* Zr₃TiS₈, freestanding sheet: LDA ionization energy 6.5 eV
* CdI2-type VBr2 (P-3m1): LAK (remark: not the ground state) largest spin moment on one atom 2.690 μB
* Sr₃Cu₄As₄ (P3̄m1), point defect Ba_Sr (site 2 of 2), 1/9 substitution: PBEsol density of states within about 0.4 eV of the Fermi level 0.369 states/eV per atom
* Nb₃MoRu (C2/c), vanadium incorporated on the molybdenum sublattice, 1/6 substitution: PBEsol substitution energy 0.1 eV
* ZrTiO₄ (Pmc2₁): HSE06 theoretical band gap 4.4 eV; vs experimental value: ZrTiO4 (alloy, Pbcn): band gap 3.65 eV (diffuse reflectance at room temperature)
* Cd₂SnSiAs₄ (100) (I4̄), 9.0 Å thick layer: HSE06 electron affinity 4.0 eV
* Hg2Zn2STe3 (Cm), (010) surface, 8.7 Å film: r2SCAN ionization energy 5.5 eV
* Zr₄NiGa (100) (I422), 10.0 Å thick layer: HSE06 density of states within about 0.2 eV of the Fermi level 0.849 states/eV per atom
* AgMnSe₂ (112̄0) (R3m), 3.7 Å thick layer: PBEsol (remark: not the ground state) net magnetic moment 1.0 μB/atom
* LaRh₂P₂ (100) (P4/nmm), 10.4 Å thick layer: HISS density of states within about 0.2 eV of the Fermi level 0.225 states/eV per atom
* Nb5W (Cmmm), neutral Nb vacancy (next to 8 Nb), 24-atom cell, W-rich: PBEsol formation energy 3.0 eV
* ZrTi₆Sb₆ (P6/mmm): PBEsol density of states within about 0.4 eV of the Fermi level 0.609 states/eV per atom
* Ga₄NAs₃ (Amm2), neutral point defect V_As (site 2 of 2), relative to the pure elements, supercell of 32 atoms: r2SCAN formation energy 1.9 eV
* Ta₇GeCo₄ (Immm), close dopant pair: r2SCAN shortest distance between the two Ge atoms 3.066 Å
* MgLa₂Y (100) (I4̄m2), 4.9 Å thick layer: HISS theoretical band gap 0.0 eV
* WIr8 (I4/mmm), (001) surface, 5.8 Å film: r2SCAN density of states within about 0.2 eV of the Fermi level 1.210 states/eV per atom